Calculated properties

- Ga4HgSb4Te (R3m, rhombohedral): r2SCANh volume 29.8 Å³ per atom
- Ge3NaP3 (Pmc2_1, orthorhombic): r²SCAN volume 22.7 Å³ per atom; vs measured: volume = 22.51 Å³/atom (93 K, diffraction)
- VRh2Be intermetallic (Fm-3m, cubic): r²SCAN density 9.00 g/cm³, energy above competing phases 69 meV/atom, cohesive energy 5.37 eV/atom, states at Fermi level 0.99 per eV per atom
- Ba3ZnO4 (R-3c), (10-14) surface: r²SCAN surface energy 0.66 J/m²
- CrNiP (chromium nickel phosphide) (Pnma, orthorhombic): r²SCAN largest atomic moment 2.83 μB, magnetisation 0.99 T, size of the spin polarisation at Fermi level 75 %, lead of parallel spins over the best other order 69 meV per magnetic atom; vs measured: net moment = 0.272 μB/atom (with 9.7% by weight of a second CrNiP phase, at 4.2 K, from an Arrott plot of magnetisation, on a polycrystal)
- Fe5Ir4 (I4/mmm): r²SCAN shear modulus 96 GPa, Young's modulus 252 GPa
- Pd3S (Cmcm): r²SCAN magnetic moment 0.00 μB per atom
- Ba2HfO4 (barium hafnium oxide) (Pbam, orthorhombic): r²SCAN shear modulus 45 GPa, Young's modulus 117 GPa
- Cu3GaS4 (copper gallium sulfide) (I-42m, tetragonal), (112) face: r²SCAN surface energy 0.63 J/m²
- BMnO3 (C2/c, monoclinic): r²SCAN bulk modulus 159 GPa
- triazidoheptazine (P6_3/m, hexagonal): r²SCAN electronic permittivity by r2SCAN 3.32
- Nb2ReB2 (niobium rhenium boride) (P4/mbm, tetragonal): r²SCAN formation energy -0.73 eV per atom
- Ti2Ni2In intermetallic (P4_2/mnm, tetragonal), (212) face, spin-unpolarized: r²SCAN work function 4.19 eV
- kyawthuite (bismuth antimonate): the study of doping limits (r2SCAN, against HSE06's band edges) n-type doping limit below the conduction-band bottom 0.14 eV, p-type doping limit above the valence-band top 1.18 eV
- Mg4ZrN4 (magnesium zirconium nitride) (P-1, triclinic), C_i: r²SCAN binding energy of one added C atom -2.85 eV, volume that one added C atom takes up 5.7 Å³, change of the cell's net moment with one C atom added 0.00 μB
- Hf6CoBi2 intermetallic (P-62m, hexagonal): r²SCAN energy of the cheapest swap of two unlike atoms 2.11 eV